Calculated properties

[PBEsol] In4P6S18 (space group P2_1/c, no. 14): atomic volume = 22.7 Å³ per atom [measured: volume 22.39 Å³/atom (diffraction)]
[B3LYP] BaMn2As2 (barium manganese arsenide) (space group I4/mmm, no. 139): atomic volume = 25.2 Å³ per atom
[RPBE] lillianite Bi2Pb3S6 (remark: it relaxed far from the starting structure): atomic volume = 28.1 Å³ per atom [measured: volume 25.89 Å³/atom (diffraction)]
[HSEsol] L12 Pt3Er: atomic volume = 16.3 Å³ per atom [measured: volume 16.63 Å³/atom (diffraction)]
[r2SCANh] fcc palladium: atomic volume = 14.9 Å³ per atom [measured: volume 14.75 Å³/atom (diffraction)]
[PET-OMat (a learned potential that was trained on PBE), at its own relaxed structure and not DFT's] antifluorite rubidium sulfide: atomic volume = 40.1 Å³ per atom [measured: volume 37.31 Å³/atom (diffraction)]
[LDA] C15 Ir2Sc (space group Fd-3m, no. 227): atomic volume = 16.0 Å³ per atom [measured: volume 16.53 Å³/atom (diffraction)]
[HSE06] Ti2CS (space group P6_3/mmc, no. 194): atomic volume = 12.2 Å³ per atom [measured: volume 12.49 Å³/atom (diffraction)]
[r2SCAN+D3] ZrW2O8 (zirconium tungstate) (space group P2_13, no. 198) (remark: D3 may have made this false): atomic volume = 17.6 Å³ per atom [measured: volume 17.44 Å³/atom (diffraction)]
[revPBE+D3] cubic uranium nitride: atomic volume = 13.9 Å³ per atom [measured: volume 14.62 Å³/atom (diffraction)]
[PBEsol] YSAG (yttrium scandium aluminum garnet): atomic volume = 11.6 Å³ per atom [measured: volume 11.55 Å³/atom (diffraction)]
[r2SCAN+D4] hcp zinc (space group P6_3/mmc, no. 194): atomic volume = 14.1 Å³ per atom [measured: volume 15.21 Å³/atom (diffraction)]
[MS2] ThSi2-type barium digermanide (space group I4_1/amd, no. 141): atomic volume = 27.5 Å³ per atom [measured: volume 27.76 Å³/atom (diffraction)]
[PBE] Bi3TeO9B (space group P6_3, no. 173): atomic volume = 14.6 Å³ per atom [measured: volume 13.97 Å³/atom (293 K, diffraction)]
[BEEF-vdW] fluorite-type lanthanum dihydride (space group Fm-3m, no. 225): atomic volume = 15.3 Å³ per atom [measured: volume 15.09 Å³/atom (diffraction)]
[revTPSS] orthorhombic platinum monogermanide: atomic volume = 16.1 Å³ per atom [measured: volume 16.14 Å³/atom (diffraction)]